Calculated properties

formula  symmetry  system  expt.  method  remark  result
Y2O  I41/amd  -  -  r2SCAN meta-GGA  -  ΔEf -2.10 eV per atom
GeSi6C3  R3m  -  -  rev-vdW-DF2  -  DOS within ~0.2 eV of EF 0.227 states/eV per atom
Cs2WO3  P-62c  -  -  HSE06 hybrid DFT  -  calculated minimum vertical band gap 3.567 eV
Sc3CoCu2  P4/mmm  -  -  DFT (PBEsol)  -  length of lattice vector a 3.149 Å; unit-cell edge length c 9.627 Å; ρ 5.582 g/cm3; nearest-neighbor distance averaged over all atoms 2.731 Å
C38H40Cl6N6O2S2  P-1  at 2 GPa  -  PET-OMAD-S+D3(BJ) (machine-learned potential)  -  lowest ω_opt(Γ) (< 0 if imaginary) 35.23 cm-1
MnRuFeAl  F-43m  -  -  optPBE-vdW  not the ground state  DOS within ~0.2 eV of EF 0.353 states/eV per atom; average Fermi velocity 2.045 10⁵ m/s; spin polarization ratio near the Fermi energy 75.38 %; GH 115.2 GPa; Hill-averaged Young's modulus 288.1 GPa; elastic constant C11 301.1 GPa
silica  P21/c  -  -  HLE17  -  reciprocal of the direction-averaged inverse hole effective mass 3.843 m0
platinum(II) sulfide  F-43m  -  PtS (P42/mmc): volume 18.36 Å³/atom (diffraction)  SOGGA  -  cell volume per atom 18.8 Å³/atom
C10H4Cl2N4Se4  P21/c  -  -  HSE06+D3  doubtful  reciprocal of the direction-averaged inverse hole effective mass 2.045 m0
Cd4Sb2Se  I4/mmm  -  -  r2SCAN meta-GGA  -  ΔEf 0.08 eV per atom
CoNi5Ir  I4mm  -  -  PET-OMat-S (machine-learned potential)  -  ΔEf 0.05 eV per atom
Ag3PtGa3Ge2  P-62m  -  -  PET-MAD-S 1.6 (machine-learned potential)  -  cell volume per atom 17.5 Å³/atom
Hf2Nb3MoC4  P3m1  -  -  rMS-RPBEl  -  ΔEf -0.36 eV per atom
Rb4CuAu3O8  Cm  -  -  r2SCAN meta-GGA  -  cell volume per atom 21.2 Å³/atom
Ti2TaMoGeSi  Pm  applied [001]–[010] shear of +3.6%  -  vdW-DF-cx  -  calculated bandgap 0.00 eV
WMoAs2Br2  P3m1  -  -  DFT-LDA  -  cell volume per atom 19.2 Å³/atom